Calculations on VSiO$_2$ (R$\bar{3}$m, #166) with PBEsol yield an E$_f$ of -1.81 eV per atom.
Calculations on Ir$_3$Co$_2$Ti$_3$ (P$\bar{6}$2m, #189) (-3.6% uniaxial strain parallel to [0001]) with CHGNet 0.3.0 (machine-learned potential) yield a strain energy of 5.672 meV atom⁻¹ and a uniaxial stress σ (positive in tension) of -4.047 GPa.
Calculations on VLiMgO$_4$ (Cmcm, #63) (P = 5 GPa) with HSE06 (remark: without LO-TO splitting) yield a highest Γ-point phonon frequency of 963 cm-1.
With HSE06, we obtain for Zn$_3$MgO$_4$ (Pmm2, #25) a computed lowest direct bandgap of 2.951 eV. Experiment gives Zn3MgO4 (alloy, P63mc) a band gap of 3.83 eV (film, optical absorption).
Calculations on hcp Al (P63/mmc) (-0.8% uniaxial strain along [0001]) with vdW-DF2 yield a N(E) within ~0.2 eV of E$_F$ of 0.424 states/eV per atom, an average v$_F$ of 15.35 10⁵ m/s, a strain energy of 0.105 meV atom⁻¹ and a uniaxial stress σ (positive in tension) of -0.460 GPa.
With PET-OMat-S (machine-learned potential), we obtain for SnSi$_4$ (C2/m, #12) a volume of 23.0 Å³ per atom.
With HSE06+D3, we obtain for YFI$_2$ (P6$_3$/mmc, #194) (remark: without LO-TO splitting) a highest Γ-point phonon frequency of 301 cm-1.
Calculations on Pb$_3$SrS$_4$ (Cmmm, #65) with PET-OMat-S (machine-learned potential) yield a volume of 27.4 Å³ per atom.
With PBEsol, we obtain for TaAu3Al2 (P4/mmm) an E$_f$ of -0.26 eV per atom.
Calculations on Ru$_3$V$_2$ (I4/mmm, #139) with WC yield a N(E) within ~0.2 eV of E$_F$ of 0.835 states/eV per atom.
Calculations on AlAgSe$_2$ (P4$_2$/m, #84) with PBEsol (remark: without LO-TO splitting) yield a highest Γ-point phonon frequency of 426 cm-1.
Calculations on Mo$_3$Ru$_3$N$_4$ (P4mm, #99) with r²SCAN yield a N(E) within ~0.2 eV of E$_F$ of 0.542 states/eV per atom, a near-E$_F$ spin polarization of -24.94 % and a largest local spin magnetic moment μ$_{spin}$ of 0.701 μ_B.
Calculations on Y2C (Cmcm) with AM05 (remark: doubtful: it includes the strain energy of another functional's geometry) yield an E$_f$ of -0.23 eV per atom.
With r²SCAN, we obtain for RuWV$_3$Ta (Imm2, #44) an E$_f$ of -0.21 eV per atom.
With r²SCAN, we obtain for Ga$_{2}$AlInN$_{2}$As$_{2}$ (Pm) a N(E) within ~0.4 eV of E$_F$ of 0.022 states/eV per atom, a max. Γ phonon freq. (computed cell) of 652.7 cm-1 and a ΔE$_{mix}$ vs. Pmn21 GaAlNAs and Pmn21 GaInNAs of 8.030 meV atom⁻¹.
Calculations on GaRu$_8$ (I4/mmm, #139) with r²SCAN yield a mass density of 11.85 g cm⁻³, an average distance from each atom to its closest neighbor of 2.599 Å, an a-axis length of 8.066 Å, a unit-cell parameter c of 3.785 Å and an average of the 12 shortest interatomic distances from the Ru site of 2.679 Å.
Calculations on FeB-type MnB (Pnma, #62) (biaxially strained by -1% in the (100) plane) with PBEsol yield a volume of 8.0 Å³ per atom. Experiment gives unstrained MnB (Pnma) a volume of 8.59 Å³/atom (300 K, diffraction).
With r2SCAN+SOC, we obtain for Ta4Mo3 (P6/mmm) an E$_f$ of -0.02 eV per atom.
With r²SCAN, we obtain for GaAlCaSe$_4$ (Ama2, #40) an E$_f$ of -1.28 eV per atom.
With SOGGA, we obtain for NiPtGeSi (Pmm2, #25) an E$_f$ of -0.46 eV per atom.
Calculations on Pt$_5$W (P$\bar{6}$2m, #189) (P = 4.5 GPa) with r²SCAN yield a volume of 15.0 Å³ per atom.
Calculations on NbCrN (P4/nmm) (-2% uniaxial strain along [001]) with PBEsol yield a volume of 10.8 Å³ per atom. When unstrained NbCrN (P4/nmm) is measured, the volume is 11.36 Å³/atom (diffraction).
Calculations on Pd$_3$AgTa$_6$ (Amm2, #38) with HSE06 yield an E$_f$ of -0.27 eV per atom.
Calculations on BiSr$_4$Te$_2$Br (I4/mmm, #139) with HSE06 yield a volume of 37.5 Å³ per atom.